First-principles data

formula	space group	system	lab value	functional	calculated band gap [eV]
Cd2TiSiO6	Fm-3m	-	-	HSE06 hybrid DFT	2.08
WRu3O8	Cmmm	-	-	WC	0.00
KLaSn2O6	P4/mmm	ε_biax = +0.5% in the (110) plane	-	HSE06@PBE	3.46
Fe	Fd-3m	-	Fe (Im-3m): band gap = 0 eV (a metal, no gap)	DFT (PBE)	0.00
AlGa2PAs2	Imm2	-	-	SCAN	1.69
YGe2	P6/mmm	-	YGe2 (phase not stated): band gap = 0 eV (a metal, no gap)	DFT-LDA	0.00
WMoSe2Te2	P-6m2	ε_biax = -0.75% in the (0001) plane	-	DFT-LDA	0.58
HgF2	Fm-3m	at 2.5 GPa	-	PBE+D3(BJ)	0.91
GaAl3As3Sb	Imm2	-	-	HSE06 hybrid DFT	1.04
C	Fd-3m	-	band gap = 5.48 eV (diamond, 298 K)	GW (G0W0 from PBE)	5.46
Pt2Mo-type VNi2	Immm	-0.5% biaxial strain in the (100) plane	-	MS2	0.00
cubic ZnTe	-	-	band gap = 2.26 eV (bulk)	DFT (PBEsol)	1.28